α-MoB2 (P6/mmm), (11-20) surface, 10.6 Å film
functional: DFT (PBEsol)
near-Fermi-level density of states (DOS, window half-width ≈ 0.2 eV): 0.511 states/eV per atom

Sc4AlGa3O12 (R3, No. 146)
functional: DFT (PBEsol)
mass per unit volume: 4.798 g/cc
mean distance to the closest neighbouring atom: 1.975 Å
lattice parameter along the a axis: 5.131 Å
lattice constant c: 27.69 Å
mean interatomic distance between aluminum and its 6 nearest neighbouring atoms: 1.952 Å
mean interatomic distance between gallium and its 6 nearest neighbouring atoms: 2.027 Å

RuCuAl4 (R-3m, No. 166), substitutional Ge on the Al site (4-fold site), 1/16 substitution
functional: SevenNet-0 (machine-learned potential)
substitution energy E_sub: 0.3 eV

vacancy-ordered double perovskite cesium hafnium chloride, (1 1 1) facet, film 17.9 angstroms in thickness
functional: DFT (PBEsol)
calculated minimum vertical band gap: 4.159 eV
expt.: bulk Cs2HfCl6 (Fm-3m): optical gap 5.6 eV (powder, photoluminescence excitation maximum of the intrinsic 375 nm emission)

In3AlO6 (R3, No. 146), substitutional Zr on the Al site, 1/4 substitution
functional: DFT (PBE)
remark: doubtful
substitution energy E_sub: -0.8 eV

AuCuSn2 (Pnnm), (001) surface, 8.6 Å film
functional: DFT (PBEsol)
mean distance to the closest neighbouring atom: 2.661 Å
slab thickness between the outermost nuclei: 6.531 Å
minimum interatomic distance: 2.612 Å

Ba4Se3S5 (P1, No. 1)
functional: DFT (PBE)
remark: doubtful: it includes the strain energy of another functional's geometry
E_f: -1.4 eV atom⁻¹

Rh2GeSi (Pmn21, No. 31), (1 0 0) facet, film 9.6 angstroms in thickness
functional: DFT (PBE)
mean distance to the closest neighbouring atom: 2.411 Å
slab thickness between the outermost nuclei: 8.007 Å
minimum interatomic distance: 2.349 Å

CSi2 (Imma, No. 74), (1 1 0) facet, film 6.4 angstroms in thickness
functional: DFT (PBEsol)
mean distance to the closest neighbouring atom: 1.806 Å
slab thickness between the outermost nuclei: 5.868 Å
minimum interatomic distance: 1.500 Å

TaW (C2/m, No. 12), (1 0 0) facet, film 11.2 angstroms in thickness
functional: DFT (PBEsol)
specific surface energy: 3.8 J m-2

Hg5Se2Te3 (C2, No. 5), (1 0 0) facet, film 20.5 angstroms in thickness
functional: revPBE
remark: doubtful: it includes the strain energy of another functional's geometry
specific surface energy: 0.2 J m-2

GeSi7 (R3, No. 146), substitutional C on the Ge site, 1/4 substitution
functional: r2SCAN meta-GGA
near-Fermi-level density of states (DOS, window half-width ≈ 0.4 eV): 0.091 states/eV per atom

cubic GeTe (Fm-3m), (100) surface, 12.0 Å film
functional: DFT (PBEsol)
remark: doubtful: the cells may differ in a second way, such as a distortion that only some of them made, so their differences needn't come from the stated change
calculated band gap: 0.4 eV
expt.: bulk GeTe (R3m): optical gap 0.5 eV

Ga3As2P (I-4m2), neutral As-on-P antisite, 30-atom cell, from the pure elements
functional: DFT (PBE)
formation enthalpy: 0.1 eV

nickel, (1 1 1) facet, film 10.2 angstroms in thickness
functional: WC
near-Fermi-level density of states (DOS, window half-width ≈ 0.2 eV): 1.716 states/eV per atom
spin polarisation in the vicinity of the Fermi level: -79.93 %
largest single-site spin moment (m_max): 0.703 Bohr magnetons

FeCoNi, (100) film, approximately 12 Å in thickness, {0001}-oriented in the parent hexagonal frame, platinum in place of the outermost cobalt
functional: r2SCAN meta-GGA
near-Fermi-level density of states (DOS, window half-width ≈ 0.2 eV): 0.670 states/eV per atom
spin polarisation in the vicinity of the Fermi level: -56.69 %
largest single-site spin moment (m_max): 2.789 Bohr magnetons

cadmium oxide (Fm-3m, No. 225), (0 0 1) facet, film 7.1 angstroms in thickness
functional: DFT (PBEsol)
mean distance to the closest neighbouring atom: 2.335 Å
slab thickness between the outermost nuclei: 4.691 Å
minimum interatomic distance: 2.326 Å

Mg2CdZnO4 (P3m1, No. 156)
functional: DFT (PBEsol)
lattice parameter along the a axis: 3.323 Å
lattice constant c: 10.75 Å
mass per unit volume: 4.690 g/cc
mean distance to the closest neighbouring atom: 1.992 Å
minimum interatomic distance: 1.956 Å

molybdenum tetraphosphide (C2/c, No. 15), (0 0 1) facet, film 10.8 angstroms in thickness
functional: DFT (PBE)
work function φ: 4.8 eV

Zr4N4Cl3I, sheet
functional: DFT (PBE)
effective mass of electrons: 0.32 m0

LiCrSSe (R3m, No. 160)
functional: DFT (PBE)
lattice parameter along the a axis: 3.609 Å
lattice constant c: 18.39 Å

perovskite cesium calcium fluoride, neutral Cs vacancy, 35-atom supercell
functional: DFT (PBEsol)
mean radial shift ⟨Δr⟩ of the defect's first neighbours (negative if inward): 0.128 Å
maximum atomic displacement in the host lattice: 0.143 Å

In2PBr (Pmn21), sheet, 1 layer
functional: PBE+D3(BJ)
remark: doubtful: the gap is so narrow that the bands may be inverted
effective mass of electrons: 0.28 m0

W2HfTiO8 (Cmm2, No. 35)
functional: DFT-LDA
remark: doubtful: it includes the strain energy of another functional's geometry
E_f: -2.9 eV atom⁻¹

zincblende copper(I) chloride (F-43m, No. 216), (1 1 0) facet, film 5.6 angstroms in thickness
functional: HSE06 hybrid DFT
electron affinity: 3.5 eV

Ag3In2BiO6 (C2/m)
functional: DFT (PBEsol)
minimum interatomic distance: 2.057 Å

Pb2SnSe3 (Immm, No. 71), (1 0 0) facet, film 8.5 angstroms in thickness
functional: DFT (PBE)
ionization potential (IP): 4.5 eV

Al6Ga2Te3Se5 (Pm, No. 6)
functional: r2SCAN+D3(BJ)
remark: doubtful
lattice constant c: 16.72 Å

TiAl4 (R-3m, No. 166), (11-20) facet, film 8.8 angstroms in thickness
functional: r2SCAN meta-GGA
near-Fermi-level density of states (DOS, window half-width ≈ 0.2 eV): 0.613 states/eV per atom

GeBi2Te4 (R3m)
functional: DFT-LDA
remark: doubtful: it includes the strain energy of another functional's geometry
E_f: -0.1 eV atom⁻¹
expt.: GeBi2Te4 (alloy, R-3m): formation enthalpy -114 kJ/mol (quantitative DTA)

Pd2Ni3, (100) film, ~7 Å slab cut parallel to the {211} planes of the cubic parent structure
functional: WC
net magnetic moment μ: 0.6 Bohr magnetons per atom

tricalcium tungstate (P21/c, No. 14)
functional: WC
calculated band gap: 3.2 eV
expt.: band gap 3.6 eV (powder, diffuse reflectance)